DFT results

Formula & Symmetry & System & Theory & Remark & Result & observed \\
\hline
TiMoS$_{4}$ & Cm & two-dimensional crystal, layer number N = 1 & PBEsol & - & electronic density of states near the Fermi level (within about 0.2 eV) 0.545 states/eV per atom & - \\
fluorite-type CoSi$_{2}$ (111) & - & 15.5 Å slab & LDA (VWN) & - & electronic DOS g(E$_{F}$) 0.486 states/eV per atom & - \\
Pt$_{3}$In$_{2}$ & P6$_{3}$/mmc & - & r²SCAN & doubtful: it includes the strain energy of another functional's geometry & ΔE$_{f}$ -0.6 eV per atom & - \\
WReS$_{2}$Te$_{2}$ & Pm & - & PBE+D3(BJ) & - & mean atomic volume 21 Å³/atom & - \\
Mg$_{2}$SiGeN$_{4}$ & Pc & - & PBEsol & - & m$_{h}$* (harmonic average over directions) 1.661 m0 & - \\
delta-CdI$_{2}$O$_{6}$ & - & two-dimensional crystal, layer number N = 1 & LDA & - & ionization potential (IP) 6.5 eV & - \\
rock-salt TiN & Fm-3m & (001) surface, 8.4 Å film & PBEsol & - & electronic density of states near the Fermi level (within about 0.2 eV) 0.514 states/eV per atom & - \\
beta-Sn (110) & I4$_{1}$/amd & 8.4 Å slab & PBEsol & doubtful: it includes the strain energy of another functional's geometry & E$_{surf}$ 0.6 J m-2 & Sn (I41/amd): mean surface energy 0.68 J/m² (solid at melting point) \\
Pb$_{2}$HfTiO$_{6}$ & R3m & - & PBE & doubtful & mean nearest-neighbour (NN) distance of lead for a coordination number of 3 2.512 Å & - \\
Sc$_{2}$InN$_{3}$ & I4/mmm & neutral N vacancy (next to 1 In and 5 Sc), 30 atoms per supercell & PBE & - & mean outward displacement of first-shell atoms from the defect site 0.056 Å; max. displacement of host atoms 0.323 Å & - \\
tetragonal ZrO$_{2}$ & - & - & LDA & - & mean atomic volume 11 Å³/atom & volume 11.16 Å³/atom (diffraction) \\
AlCu & - & (10-10) film, about 7 Å thick ({211} on the underlying cubic axes) & PBE & - & electronic density of states near the Fermi level (within about 0.2 eV) 0.286 states/eV per atom & - \\